Simulation summary

intermetallic V7Ru [I4/mmm, #139]; optB86b-vdW; density of states within about 0.2 eV of the Fermi level: 1.114 states/eV per atom
ordered In0.75Al0.25Sb [C2/m, #12], C2/m chemical order, 46% hetero-pairs; DFT-PBEsol; density of states within about 0.4 eV of the Fermi level: 0.558 states/eV per atom; energy relative to the C2/m order with 42% unlike pairs: 8.682 meV/atom
AgGdOSe [P4/nmm, #129]; r2SCANh; calculated band gap: 2.1 eV
magnesium aluminum oxide MgAl10O16 [R3m, #160], -1.6% [1-100] uniaxial strain; hybrid DFT (HSE06); mean transverse strain: 0.420 %
Ag2RuO2F4 [C2/m, #12], -3% equibiaxial strain in (010), other strain components zero; hybrid DFT (HSE06); calculated band gap: 1.9 eV
ordered Hf0.2Zr0.8N [I4/mmm, #139], (001) biaxial strain, ε = +2.4%; DFT (r2SCAN); density of states within about 0.2 eV of the Fermi level: 0.336 states/eV per atom; energy relative to the unstrained cell: 23.16 meV/atom; mean in-plane stress, positive in tension: 12.56 GPa
calcium rhodium zinc oxide Ca2RhZnO6 [C2/m, #12], P = 5 GPa; hybrid DFT (HSE06); magnetic moment: 0.3 μB per atom
Ga2In3NSb4 [Imm2, #44]; DFT (r2SCAN); formation energy: 0.0 eV per atom
HfBaN2O8 [P-3m1, #164]; DFT (r2SCAN) (remark: doubtful: two programs disagree under PBEsol); hole mass (harmonic mean over directions): 2.579 m_e
platinum hafnium germanide Pt6HfGe4 [P-6m2, #187]; DFT (r2SCAN); bulk modulus: 170 GPa
intermetallic YCo3 [R-3m, #166], +2.4% [0001] uniaxial strain; vdW-DF-cx; magnetic moment: 0.8 μB per atom; vs experiment: YCo3 (R-3m): net moment = 0.45 μB/atom (by vibrating-sample magnetometry, on a powder)
CdSiSbAs [I2_12_12_1, #24]; hybrid DFT (HSE06); calculated band gap: 0.8 eV
ordered In0.25Al0.75Sb0.25As0.75 [P3m1, #156]; DFT-PBEsol; transverse speed of sound in a polycrystal: 2.673 km/s; elastic Debye temperature: 300.6 K
intermetallic Hf3Sn [Pm-3m, #221]; PBEsol+SOC; density of states within about 0.2 eV of the Fermi level: 0.988 states/eV per atom
BaSrGa2F10 [C2]; EV93; electron effective mass: 0.60 electron masses
C6H18N8O6Se2 [P-1, #2]; rVV10; formation energy: -0.5 eV per atom
LaMnO3 [Imma]; PET-OMat-S (machine-learned potential); volume: 12 Å³ per atom; vs experiment: LaMnO3 (Pnma): volume = 12.24 Å³/atom (298 K, diffraction)
PbSrTeO6 [P312, #149], at the lattice parameters of SrSnTeO6; PBE0; calculated smallest direct gap: 4.688 eV
intermetallic Pt2CoNi9 [P4/mmm, #123]; AM05+SOC; magnetic moment: 0.7 μB per atom
manganese iron boride MnFeB8 [P2/m, #10]; DFT (LDA); magnetic moment: 0.0 μB per atom
Pt3VS3Se5 [P3m1, #156]; rVV10+SOC; magnetic moment: 0.1 μB per atom
palladium chromium selenide PdCrSe4 [P2/m, #10], antiferromagnetic order between adjacent (001) planes; r2SCAN+rVV10; density of states within about 0.4 eV of the Fermi level: 0.406 states/eV per atom; largest spin moment on one atom: 2.949 μB
LaPdPtGe2 [F222], I-4m2 order; DFT-PBEsol; volume: 19 Å³ per atom
barium niobium sulfide BaNbS3 [Pm-3m, #221], (001) biaxial strain, ε = +1.5%; r2SCAN+SOC; density of states within about 0.2 eV of the Fermi level: 0.288 states/eV per atom; energy relative to the unstrained cell: 5.222 meV/atom; mean in-plane stress, positive in tension: 2.440 GPa
C7H3F2N [P2_1/m, #11], P = 2 GPa; r2SCAN+D3(BJ); lattice constant a: 3.498 Å; lattice constant b: 7.309 Å; lattice constant c: 10.21 Å; density: 1.770 g/cm³; mean distance to the nearest neighbour: 1.195 Å; shortest distance from N to its first shell of neighbours: 1.156 Å
Nb2Mo5 [I4/mmm], +0.8% uniaxial strain along [110]; hybrid DFT (HSE06); calculated band gap: 0.0 eV
Mn4GeC2As [P-6m2, #187]; DFT (r2SCAN); magnetic moment: 1.1 μB per atom
Fe6C3N2 [R-3m, #166]; r2SCAN+rVV10; density of states within about 0.4 eV of the Fermi level: 0.792 states/eV per atom
intermetallic MnFeHfGa2 [I-4m2, #119]; DFT-PBEsol; magnetic moment: 0.8 μB per atom
intermetallic Y3ZrRh4 [P4/mmm, #123], (001) biaxial strain, ε = -1%; DFT-PBEsol (remark: doubtful: the k-mesh, or the interpolation on it, may be too coarse); density of states within about 0.2 eV of the Fermi level: 0.490 states/eV per atom
lanthanum ruthenium germanide La3Ru2Ge3 [C2/m, #12], +2% equibiaxial strain in (010), other strain components zero; r2SCAN+D3(BJ); density of states within about 0.2 eV of the Fermi level: 0.455 states/eV per atom; energy relative to the unstrained cell: 8.367 meV/atom; mean in-plane stress, positive in tension: 2.720 GPa
uranium silver silicide UAgSi [P6_3/mmc, #194]; DFT-PBEsol; density: 11.52 g/cm³; mean distance to the nearest neighbour: 2.748 Å; lattice constant a: 4.722 Å; lattice constant c: 5.584 Å; mean distance from the Si site to its 11 nearest neighbours: 2.922 Å